Within DFT (PBEsol), Ni1 Pd1 Si2 in Pmn2₁ (under biaxial strain of -2.4% in the (010) plane) is found to have a volume of 13.0 Å³ per atom. Within SevenNet-0 (machine-learned potential), Co1 Cu1 Nb1 in Imma (under uniaxial strain of +1.2% in the [001] direction) is found to have a volume of 13.2 Å³ per atom. Mo1 N2 Nb1 in P-6m2 (under biaxial strain of -2% in the (0001) plane) was studied in DFT (PBE), where its volume equals 10.2 Å³ per atom. Within PET-MAD-S 1.6 (machine-learned potential), ordered W₀.₅Mo₀.₅O₃ in P4mm (under biaxial strain of -1.5% in the (001) plane) is found to have a volume of 13.9 Å³ per atom. Within rev-vdW-DF2, Ga1 N1 in P6₃/mmc (under an applied pressure of 2 GPa) is found to have a volume of 14.7 Å³ per atom. In the lab, Ga1 N1 (P63mc) at ambient pressure shows a volume of 11.52 Å³/atom (diffraction). Within PBE+SOC, HfSiC2 in P63mc (+1.5% biaxial strain in the (10-10) plane) is found to have a volume of 13.5 Å³ per atom. SrCaCu2O4 in P4/mmm (-0.5% biaxial strain in the (001) plane) was studied in DFT (PBE), where its volume equals 12.9 Å³ per atom. Within DFT (PBE), Ho2 Rh1 V4 in Cmcm is found to have a volume of 18.1 Å³ per atom. Within rev-vdW-DF2, moissanite-6H (SiC) (initial space group P63mc, form 2) is found to have a volume of 10.4 Å³ per atom. Measurements on it find a volume of 10.36 Å³/atom (6-layer polytype, diffraction). Al1 As4 B3 in Pmm2 (under an applied pressure of 1 GPa) was studied in PBE+D3(BJ), where its volume equals 18.4 Å³ per atom. Ga1 Lu1 O3 in R3 was studied in DFT (PBEsol), where its volume equals 11.9 Å³ per atom. FeCoPdRu in Pmmm was studied in DFT (PBEsol), where its volume equals 12.4 Å³ per atom. Within PBE+D3(BJ), S8 V1 W3 in Pmm2 (under uniaxial strain of +0.8% in the [100] direction) is found to have a volume of 17.2 Å³ per atom. Al3 O8 Sc1 Zn2 in R-3m (under biaxial strain of +0.8% in the (0001) plane) was studied in WC, where its volume equals 10.2 Å³ per atom. Ag1 Ba1 Bi1 in P6₃/mmc (under an applied pressure of 1 GPa) was studied in PET-OMat-S (machine-learned potential), where its volume equals 33.1 Å³ per atom. In the lab, Ag1 Ba1 Bi1 (P63/mmc) at ambient pressure shows a volume of 32.17 Å³/atom (293 K, diffraction). Within WC, cubic perovskite LaAlO₃ (under uniaxial strain of +2% in the [001] direction) is found to have a volume of 10.9 Å³ per atom. Experiment gives unstrained LaAlO3 (Pm-3m) a volume of 11.11 Å³/atom (diffraction).